Simulation summary

At the DFT-PBE level, silicon nitride [I-43d, cubic] (keeping the Ge3N4 lattice) shows a calculated minimum direct band gap of 3.201 eV. Measurements on unstrained Si3N4 (cubic spinel, Fd-3m) find a band gap of 4.8 eV (powder, soft X-ray absorption and emission spectroscopy). According to DFT-HSE06, ordered Sn0.25Si0.25Ge0.5 [Cm, monoclinic] has a calculated minimum direct band gap of 0.225 eV. At the DFT (LDA) level, CuCrTe2 [P-4m2, tetragonal] shows an atomic volume of 25.7 Å3/atom. At the HSE06@PBE level, InAlO3 [R32, rhombohedral] (-1.2% (10-10) biaxial strain) shows a calculated minimum direct band gap of 4.310 eV. At the DFT-PBEsol level, Sc3AlO6 [R3, rhombohedral] shows an E_form of -3.44 eV per atom. At the DFT-PBEsol level, Mg2CdO3 [Immm] shows an electron effective mass m* of 0.26 m_e. According to non-SCC DFTB (tight binding), silicon dioxide [Pccn, orthorhombic] (+1.6% (100) biaxial strain) has a strain energy per atom of 4.268 meV/atom and an average in-plane normal stress (+ tensile, − compressive) of 3.285 GPa. According to WC, In2GaAlO6 [R3, rhombohedral] (+1.6% (0001) biaxial strain, out-of-plane dimension fixed) has an electron effective mass m* of 0.18 m_e.